{"formula": "antifluorite Li₂O", "experimental value": "highest zone-centre phonon = 520 cm⁻¹ (antifluorite, powder, Raman spectroscopy)", "xc": "PET-MAD-S 1.6 (machine-learned potential)", "remark": "without LO-TO splitting", "highest-frequency Γ mode without LO–TO splitting [cm^-1]": 563}
{"formula": "Hf₃NbO₈", "sg": "Cmmm, No. 65", "xc": "r²SCAN", "formation energy from the elements [eV per atom]": -3.51}
{"formula": "Na2MnCoAs2", "sg": "P-4m2", "xc": "GGA-PBEsol", "remark": "doubtful", "volume [A^3/atom]": 17.6}
{"formula": "Sc₂LuAlO₆", "sg": "R3, No. 146", "xc": "RPBE", "formation energy from the elements [eV per atom]": -3.32}
{"formula": "HgZn₄As₃", "sg": "P4/mmm, No. 123", "xc": "GGA-PBEsol", "density [g cm⁻³]": 7.071, "average nearest-neighbour interatomic distance [angstrom]": 2.615, "unit-cell parameter a [angstrom]": 4.006, "length of lattice vector c [angstrom]": 10.05, "mean Hg-site bond distance (CN = 20) [angstrom]": 3.711}
{"formula": "BaN2", "sg": "I4/mmm", "xc": "GGA-PBE", "frequency of the lowest Γ-point optical mode (negative values denote imaginary frequencies) [cm^-1]": 204.5}
{"formula": "YScInN₃", "sg": "Cm, No. 8", "xc": "PET-OMat-S (machine-learned potential)", "Voigt–Reuss–Hill shear modulus [GPa]": 98.77, "Young's modulus E in the Hill approximation [GPa]": 246.5}
{"formula": "Hf3TiO8", "sg": "I-42m", "xc": "GGA-PBE", "volume [A^3/atom]": 11.2}
{"formula": "In2Ga3AlAs6", "sg": "P1", "case": "+1.2% biaxial strain in the (001) plane", "xc": "r²SCAN", "longest Ga bond length in the first coordination shell [angstrom]": 2.503, "lattice strain perpendicular to the (001) planes [%]": -0.474}
{"formula": "Ge2Sc2Te5", "sg": "Cm", "xc": "optB88-vdW", "theoretical band-gap energy [eV]": 0.78}
{"formula": "V₂AlC MAX phase", "case": "+2% uniaxial strain along [0001]", "xc": "r²SCAN", "volume [A^3/atom]": 12.0}
{"formula": "wurtzite GaN", "sg": "P6₃mc, No. 186", "experimental value": "band gap = 3.39 eV (bulk)", "xc": "HSE", "theoretical band-gap energy [eV]": 2.94}
{"formula": "Cu3Au-type TiPt₃", "case": "+2.4% biaxial strain in the (001) plane", "xc": "MACE-MPA-0 (machine-learned potential)", "remark": "without LO-TO splitting", "highest-frequency Γ mode without LO–TO splitting [cm^-1]": 177}
{"formula": "Ga₅AlN₆", "sg": "Cm, No. 8", "case": "+4.5% biaxial strain in the (100) plane, other dimensions held", "xc": "PET-MAD-S 1.6 (machine-learned potential)", "strain energy [meV/atom]": 60.11, "average in-plane stress (tensile positive) [GPa]": 17.45}
{"formula": "ZnAl", "sg": "Cmmm, No. 65", "xc": "r²SCAN", "density of states within about 0.2 eV of the Fermi energy [states/eV per atom]": 0.348, "mean Fermi velocity ⟨v_F⟩ [10⁵ m/s]": 13.94}
{"formula": "NaHNb₂O₆", "sg": "R3, No. 146", "xc": "HSEsol", "theoretical band-gap energy [eV]": 4.23}